DFT results

gold by r2SCAN meta-GGA => volume 18 Å³ per atom; vs lab value: volume = 16.88 Å³/atom (293 K, diffraction)
HfMoO5 [Cm], Cm order with 71% unlike pairs by r2SCAN meta-GGA (remark: doubtful) => electron effective mass 2.66 electron masses
YSc4In3N8 [#6], -1% (001) biaxial strain by DFT (PBEsol) => hole mass (harmonic mean over directions) 0.569 m_e, energy relative to the unstrained cell 3.423 meV/atom, mean in-plane stress, positive in tension -4.362 GPa
tetragonal silver indium sulfide, -2% (110) biaxial strain by r2SCAN meta-GGA => volume 24 Å³ per atom; vs lab value: unstrained AgInS2 (I-42d): volume = 24.16 Å³/atom (diffraction)
TaCoB [#59] by DFT (PBE) => volume 11 Å³ per atom
Ni2Cu3 [#12], -2.4% (001) biaxial strain by DFT (PBE) (remark: doubtful) => density of states within about 0.2 eV of the Fermi level 0.731 states/eV per atom
FePt2Ni [#123], +1% (110) biaxial strain by r2SCAN meta-GGA => density of states within about 0.2 eV of the Fermi level 0.562 states/eV per atom, spin polarisation near the Fermi level -49.79 %, largest spin moment on one atom 3.466 μB
BaGeSi [#160] by DFT (PBEsol) => density of states within about 0.2 eV of the Fermi level 0.349 states/eV per atom, mean Fermi velocity 3.837 10⁵ m/s
Ga4TeSeS2 [#156], +1.5% (0001) biaxial strain by HSE06@PBE => theoretical smallest direct gap 0.859 eV
Eu3STe2 [P-3m1] by PBE+U => largest spin moment on one atom 6.734 μB
VMo3C2 [Pc], -1% biaxial strain in the (001) plane by DFT (PBEsol) => longest distance from Mo to its first shell of neighbours 2.114 Å, strain normal to the (001) plane 0.864 %
IrPtGeSi [Pm] by MACE-MPA-0 (machine-learned potential) => lowest optical phonon at the zone centre (negative if imaginary) 51.62 cm⁻¹
PbTiO2Te [#107] by r²SCAN+rVV10 => formation energy -1.7 eV per atom
ZrWC [#156] by PET-OMat-S (machine-learned potential) => bulk modulus 205 GPa
Si5Ge7 [Cm], at 1 GPa by DFT (PBEsol) => longest distance from Si to its first shell of neighbours 2.408 Å, change in volume -1.200 %
zinc silicon nitride [#156] by PBE+D2 (remark: without LO-TO splitting) => highest zone-center phonon 1002 cm⁻¹
BaGdSi4 [#71], +2% (010) biaxial strain by DFT (PBEsol) => lattice constant a 3.988 Å, lattice constant b 7.287 Å, lattice constant c 9.194 Å, density 5.058 g/cm³, mean distance to the nearest neighbour 2.648 Å, shortest distance from Gd to its first shell of neighbours 3.155 Å
alpha-cristobalite SiO2 [P43212], at 2.5 GPa by HSEsol => theoretical smallest direct gap 7.475 eV; vs lab value: SiO2 (P42/mnm) at ambient pressure: optical gap = 8.75 eV (single crystal, 290 K, optical absorption threshold)
PbCd3Se2Te2 [Pm], -1.6% biaxial strain in the (010) plane by DFT (PBE) => longest distance from Te to its first shell of neighbours 3.127 Å, strain normal to the (010) plane 1.600 %
Rb12IClBr10 [#12] by DFT (PBEsol) => volume 34 Å³ per atom
Se [R-3] by r²SCAN+D3(BJ) => theoretical smallest direct gap 1.710 eV; vs lab value: Se (P3221): smallest direct gap = 1.95 eV (at an unstated temperature)
ordered GaP0.25As0.75 [#156], keeping the In4PAs3 lattice by DFT (PBE) => theoretical band gap 0.0 eV; vs lab value: GaP0.25As0.75 (alloy, F-43m): band gap = 1.72 eV (film, photoluminescence)
germanium-III by SCAN => theoretical smallest direct gap 0.400 eV
InAuSb2 [#160] by PET-MAD-S 1.6 (machine-learned potential) (remark: without LO-TO splitting) => highest zone-center phonon 166 cm⁻¹
HgCuSTe [#160] by PET-OMat-S (machine-learned potential) => shear modulus (Hill average) 12.22 GPa, Young's modulus (Hill average) 33.90 GPa, elastic constant C11 60.58 GPa, elastic constant C12 40.44 GPa, elastic constant C13 39.68 GPa, elastic constant C33 100.2 GPa
Mo2Co [#225], under 8 GPa pressure by PET-OMAD-S (machine-learned potential) => volume 15 Å³ per atom
TiNbN2 [#123] by DFT (PBE) => volume 10 Å³ per atom
Mn3Se2 [#99] by WC (remark: doubtful) => volume 16 Å³ per atom
GaAl7P8 [Pm] by LAK => hole mass (harmonic mean over directions) 0.464 m_e
HfVS4, sheet by RPBE => magnetic moment 0.2 μB per atom
Ba2NiCdC6 [#225] by DFT (PBEsol) => spin polarisation near the Fermi level -32.52 %
Cd7Sn [#123] by r2SCAN meta-GGA => formation energy 0.1 eV per atom